Calculated properties

We ran DFT (LDA) on tetragonal TiIrRhIn (space group I-4m2) ((001) in-plane biaxial strain of -1%) and found that its N(E) within ~0.2 eV of E$_F$ is 0.317 states/eV per atom, its mean Fermi speed is 6.377 10⁵ m/s, its E$_{strained}$ − E$_{unstrained}$ is 2.745 meV atom⁻¹ and its mean in-plane normal stress in the tension-positive convention is -2.744 GPa. We ran OFR2 on orthorhombic molybdenum phosphide (space group Cmcm) and found that its N(E) within ~0.2 eV of E$_F$ is 0.593 states/eV per atom and its mean Fermi speed is 5.029 10⁵ m/s. We ran DFT-HSE06 on trigonal MgBeAsH (space group P3m1) and found that its mean atomic volume is 12.9 Å³ per atom. In the lab, unstrained CaAg2 (Imma) shows a volume of 23.05 Å³/atom (diffraction). We ran r²SCAN+D3(BJ)-ATM on CaAg2 (space group Imma) (-3% biaxial strain in the (010) plane) and found that its mean atomic volume is 21.9 Å³ per atom. We ran MS2 on tetragonal Zr$_4$PdAg$_3$ (space group P4/mmm) (remark: doubtful: it includes the strain energy of another functional's geometry) and found that its formation energy from the elements is -0.18 eV per atom. Measurements on BaLa2ZnO5 (I4/mcm) find an optical gap of 4.7 eV (roughly, from a Tauc plot for an indirect gap, at an unstated temperature, by diffuse reflectance, on a powder). We ran HSEsol on tetragonal BaLa$_2$ZnO$_5$ (space group I4/mcm) and found that its theoretical band gap E$_g$ is 4.58 eV. When Sr2P2O7 (space group C2/m) is calculated with DFT-PBEsol, the bulk modulus B is 82 GPa. Experimentally, unstrained PbTiO3 (P4mm) has a volume of 12.62 Å³/atom (298 K, diffraction). We ran DFT-r2SCAN on tetragonal PbTiO3 (space group P4mm) (+0.75% uniaxial strain along [110]) and found that its mean atomic volume is 13.0 Å³ per atom. We ran AM05 on NbCu2Zn3 (space group P4/mmm) and found that its formation energy from the elements is -0.10 eV per atom. When AgAlSiTe4 (space group I-4) is calculated with DFT-PBEsol, the mean atomic volume is 29.5 Å³ per atom. We ran DFT-PBEsol on triclinic Mg$_3$ZnSi$_4$As$_8$ (space group P1) and found that its m$_h$* (harmonic average over directions) is 0.247 m₀, its modulus of rigidity (Hill average) is 29.64 GPa, its modulus of elasticity (Hill average) is 77.14 GPa, its highest Γ-point phonon frequency of the simulation cell is 403.3 cm-1, its alloy formation enthalpy from the Pna21 parent compounds MgSiAs$_2$ and ZnSiAs$_2$ is 7.358 meV atom⁻¹ and its Poisson's ratio from the Hill-averaged bulk and shear moduli is 0.301. We ran DFT-PBEsol on trigonal PbAl$_2$ZrO$_6$ (space group P-3m1) and found that its conduction-band effective mass is 1.42 m₀. We ran DFT-r2SCAN on tetragonal Ti$_4$NiAg (space group P4/mmm) and found that its a is 2.966 Å, its c-axis length is 10.77 Å, its calculated density is 6.276 g/cm³, its average nearest-neighbour interatomic distance is 2.714 Å and its average distance from Ag to its 14 nearest neighbors is 3.056 Å. When trigonal K$_2$CuIrH$_6$ (space group P-3m1) ((0001) in-plane biaxial strain of +1%) is calculated with MACE-MPA-0+D3(BJ) (machine-learned potential), the E$_{strained}$ − E$_{unstrained}$ is 0.533 meV atom⁻¹ and the mean in-plane normal stress in the tension-positive convention is 0.625 GPa. We ran DFT-PBEsol on rhombohedral In$_2$SiO (space group R-3m) and found that its mean atomic volume is 18.8 Å³ per atom. When orthorhombic In$_2$B$_3$As$_2$Sb$_3$ (space group Imm2) is calculated with DFT (LDA), the N(E) within ~0.2 eV of E$_F$ is 0.188 states/eV per atom. We ran DFT-r2SCAN on orthorhombic RbAgNa$_2$SeS (space group Imm2) (lattice parameters set to RbKNa$_2$SeS values) and found that its average nearest-neighbour interatomic distance is 2.760 Å and its mean Ag-site bond distance (CN = 9) is 3.587 Å. We ran DFT-r2SCAN on wurtzite ZnS (space group P63mc) (-1.6% uniaxial strain along [11-20]) and found that its avg. transverse strain ε$_T$ is 0.438 %. When wurtzite beryllium selenide is calculated with DFT-r2SCAN, the mean atomic volume is 17.3 Å³ per atom. Experimentally, NbSe2 (P-6m2) at ambient pressure has a volume of 22.24 Å³/atom (diffraction). When 1T-NbSe2 (space group P-3m1) (at 8 GPa) is calculated with r²SCAN+D3(BJ), the mean atomic volume is 19.3 Å³ per atom. When cubic MgScCuSn (space group F-43m) is calculated with r²SCAN+rVV10, the mean atomic volume is 19.0 Å³ per atom. We ran SG4 on Ni3In2Sb (space group P6/mmm) and found that its N(E) within ~0.2 eV of E$_F$ is 0.662 states/eV per atom. When rhombohedral Ni$_4$Au (space group R-3m) (at p = 8 GPa) is calculated with DFT-PBEsol (remark: without LO-TO splitting), the top zone-centre optical mode is 316 cm-1. Experimentally, unstrained ZnGa2O4 (Fd-3m) has an electronic permittivity of 3.78 (single crystal, infrared ellipsometry). Experimentally, unstrained ZnGa2O4 (spinel, Fd-3m) has a refractive index of 1.948 (single crystal, at 600 nm, ellipsometry). We ran r²SCAN+D3(BJ)-ATM on spinel ZnGa2O4 (space group Fd-3m) (-1% uniaxial strain along [111]) and found that its lowest q = 0 optical phonon frequency ν$_{opt}$ (minus sign if imaginary) is 132.5 cm-1, its ⟨ε$_∞$⟩ is 3.827, its zero-frequency electronic refractive index (directional average) is 1.956 and its optical birefringence (extraordinary minus ordinary) is -0.009.